First-principles data

r2SCAN+rVV10 gives As2SO6 in #18 (remark: without LO-TO splitting) a top zone-centre optical mode of 1297 1/cm.

r2SCAN+rVV10 predicts that TlErTe2 in #166 (remark: without LO-TO splitting) has a top zone-centre optical mode of 142 1/cm.

r2SCAN gives calcium orthoarsenate (Ca3(AsO4)2) in #166 (remark: has imaginary modes; without LO-TO splitting) a top zone-centre optical mode of 915 1/cm.

r2SCAN+U predicts that SrLaCrO4 in #107 (remark: without LO-TO splitting) has a top zone-centre optical mode of 634 1/cm.

r2SCAN+rVV10 gives C2H12F6N2O6P2U2 in #2 (remark: without LO-TO splitting) a top zone-centre optical mode of 3406 1/cm.

r2SCAN predicts that ZrNbP in #62 (remark: without LO-TO splitting) has a top zone-centre optical mode of 386 1/cm.

r2SCAN+U predicts that SrFeIrO6 in #149 (remark: without LO-TO splitting) has a top zone-centre optical mode of 707 1/cm.

r2SCAN+rVV10 gives In5Bi3 in #140 (remark: without LO-TO splitting) a top zone-centre optical mode of 105 1/cm.

r2SCAN predicts that Ag6ZnF12 in R-3 (remark: without LO-TO splitting) has a top zone-centre optical mode of 458 1/cm.

r2SCAN+U predicts that V3W(PO4)6 in P1 (remark: without LO-TO splitting) has a top zone-centre optical mode of 1255 1/cm.

r2SCAN predicts that lithium caesium sulphate (CsLiSO4) in #62 (remark: has imaginary modes; without LO-TO splitting) has a top zone-centre optical mode of 1203 1/cm.

r2SCAN gives gallosilicate sodalite Na4Ga3Si3O12Cl (remark: without LO-TO splitting) a top zone-centre optical mode of 1050 1/cm.

r2SCAN predicts that Sr2YNbO6 in Pn-3 (remark: has imaginary modes; without LO-TO splitting) has a top zone-centre optical mode of 802 1/cm.

r2SCAN predicts that Cr3Ir in Pm-3n (remark: without LO-TO splitting) has a top zone-centre optical mode of 288 1/cm.

r2SCAN gives Bi2Si2O7 in #12 (remark: without LO-TO splitting) a top zone-centre optical mode of 1050 1/cm.

r2SCAN gives pentacopper silicide (Cu5Si) in #65 (remark: without LO-TO splitting) a top zone-centre optical mode of 282 1/cm.

r2SCAN+U gives Ti2V4O9 in #165 (remark: without LO-TO splitting) a top zone-centre optical mode of 667 1/cm.

r2SCAN+rVV10 gives zinc phosphorus triselenide (Zn2P2Se6) in #148 (remark: without LO-TO splitting) a top zone-centre optical mode of 482 1/cm.

r2SCAN+rVV10 gives K2MgZn2Se4 in #12 (remark: without LO-TO splitting) a top zone-centre optical mode of 283 1/cm.

r2SCAN+rVV10 predicts that MgTe in Fm-3m (remark: without LO-TO splitting) has a top zone-centre optical mode of 152 1/cm. Experimentally, MgTe (phase not stated) has a zone-centre TO phonon of 235 cm⁻¹ (300 K, Raman spectroscopy).

r2SCAN+U gives ScTiO3 in #148 (remark: has imaginary modes; without LO-TO splitting) a top zone-centre optical mode of 637 1/cm.

r2SCAN predicts that filled skutterudite ThFe4P12 (remark: without LO-TO splitting) has a top zone-centre optical mode of 430 1/cm.

r2SCAN+rVV10 gives tin(II) methylphosphonate (CH3O3PSn) in #14 (remark: without LO-TO splitting) a top zone-centre optical mode of 3118 1/cm.

r2SCAN+U gives MgMn2WO6 in #14 (remark: without LO-TO splitting) a top zone-centre optical mode of 811 1/cm.

r2SCAN+U gives BaCo3V2O8(OH)2 in #166 (remark: has imaginary modes; without LO-TO splitting) a top zone-centre optical mode of 3129 1/cm.

r2SCAN+U predicts that LaNiB3O7 in #67 (remark: without LO-TO splitting) has a top zone-centre optical mode of 1170 1/cm.

r2SCAN gives Ba2Ru3O8 in #12 (remark: without LO-TO splitting) a top zone-centre optical mode of 618 1/cm.

r2SCAN gives CsCl-type CoSi in Pm-3m (remark: without LO-TO splitting) a top zone-centre optical mode of 290 1/cm. Experiment gives CoSi (B20 cubic, P213) a highest zone-centre phonon of 423.4 cm⁻¹ (single crystal, 40 K, inelastic neutron scattering).

r2SCAN gives beta′-NbRu (remark: has imaginary modes; without LO-TO splitting) a top zone-centre optical mode of 154 1/cm.

r2SCAN gives Bi2CrO6 in #41 (remark: without LO-TO splitting) a top zone-centre optical mode of 940 1/cm.

r2SCAN predicts that ZnMo2O7 in P21 (remark: without LO-TO splitting) has a top zone-centre optical mode of 988 1/cm.

r2SCAN gives rutile NbO2 in P42/mnm (remark: has imaginary modes; without LO-TO splitting) a top zone-centre optical mode of 652 1/cm.